Relaxed structures from a DFT study of Pt on Ta's site in SrBi2Ta2O9 (Cmc21)

They can include metastable forms and reference structures, such as a clean host or a free molecule. Learned potentials proposed many of the starting structures, and made any amorphous part.

A periodic cell (Bi16O72PtSr8Ta15, charge +5), relaxed in HSE06:
112
Lattice="0 0 -11.1166 0 11.1055 -5.5583 12.5713 -2.7764 0" pbc="T T T"
O 10.453 8.382 -15.501
O 1.706 8.373 -15.433
O 6.07 8.667 -15.037
O 8.662 4.537 -14.142
O 0.057 6.648 -14.111
Sr -0.001 9.746 -14.052
Ta 10.53 4.163 -14.028
Ta 2.027 6.95 -14.02
O 3.929 7.574 -14.009
Bi 7.644 6.602 -13.495
Bi 5.004 3.909 -13.447
Bi 5.124 9.166 -13.271
O 10.487 2.71 -12.737
O 2.21 5.499 -12.723
O 10.923 5.504 -12.683
O 1.636 8.307 -12.669
O 10.472 8.275 -12.734
O 6.444 5.217 -12.4
O 6.097 2.441 -12.195
O 6.344 7.96 -12.219
O 3.969 9.371 -11.587
O 8.622 0.935 -11.373
O 8.69 6.416 -11.362
Ta 2.031 9.802 -11.353
O 3.9 3.52 -11.253
O 0.031 4.439 -11.316
Ta 10.538 6.948 -11.25
O 0.01 9.973 -11.297
Sr 12.57 -1.401 -11.215
Ta 10.438 1.377 -11.239
Ta 1.963 4.174 -11.226
Sr 0.019 6.975 -11.213
Bi 7.375 -1.139 -10.851
Bi 7.756 4.498 -10.699
Bi 4.984 1.91 -10.511
Bi 5.014 7 -10.532
O 2.235 0.13 -9.967
O 10.43 2.825 -9.955
O 2.162 5.619 -9.966
O 10.404 8.374 -9.961
O 10.885 0.04 -9.89
O 1.623 2.862 -9.867
O 10.908 5.596 -9.898
O 1.823 8.412 -9.92
O 6.021 0.301 -9.804
O 6.433 5.747 -9.618
O 6.242 8.443 -9.481
O 6.195 3.148 -9.363
O 3.921 2.045 -8.615
O 0.017 6.755 -8.614
Ta 10.481 -1.361 -8.472
O 8.657 -0.951 -8.48
O 0.019 1.093 -8.531
Sr 12.549 1.444 -8.472
Pt 1.965 1.481 -8.518
Ta 10.535 4.212 -8.455
O 8.695 4.679 -8.549
Ta 2.077 7.018 -8.476
O 3.978 7.258 -8.491
Sr 0.055 9.739 -8.463
Bi 7.665 0.995 -7.856
Bi 7.584 6.696 -7.877
Bi 4.911 9.426 -7.88
Bi 5.168 3.689 -7.644
O 2.103 0.021 -7.161
O 10.531 2.737 -7.182
O 2.002 5.577 -7.166
O 10.488 8.277 -7.173
O 10.938 -0.009 -7.115
O 1.614 2.819 -7.108
O 10.943 5.537 -7.099
O 1.706 8.345 -7.122
O 6.194 -0.327 -6.991
O 6.202 5.303 -6.897
O 6.342 2.434 -6.61
O 6.236 8.165 -6.633
O 3.95 3.829 -6.032
O 8.649 0.934 -5.911
O 8.665 6.468 -5.795
O 3.905 9.263 -5.816
Sr 0.037 1.405 -5.728
Ta 10.487 1.37 -5.699
Ta 1.978 4.183 -5.749
O 0.025 4.442 -5.677
Ta 10.494 6.922 -5.674
Sr 0.04 6.982 -5.707
O 0.022 9.973 -5.697
Ta 2.075 9.774 -5.64
Bi 4.9 7.19 -5.139
Bi 7.615 -1.36 -4.974
Bi 4.982 1.439 -4.979
Bi 7.562 4.326 -5.009
O 2.14 0.057 -4.398
O 10.44 2.815 -4.401
O 2.248 5.631 -4.398
O 10.866 0.04 -4.348
O 1.793 2.844 -4.34
O 10.907 5.567 -4.321
O 6.37 0.125 -4.078
O 6.31 5.749 -4.03
O 6.214 2.904 -3.888
O 12.557 -1.605 -3.051
O 8.652 -0.967 -3.037
O 3.948 1.723 -2.968
Ta 10.546 -1.381 -2.897
Ta 2.083 1.409 -2.907
Sr 12.567 1.359 -2.921
Bi 7.559 1.123 -2.379
O 2.065 -0.03 -1.612
O 1.666 2.752 -1.563
O 10.893 -0.033 -1.544
O 6.338 -0.272 -1.381
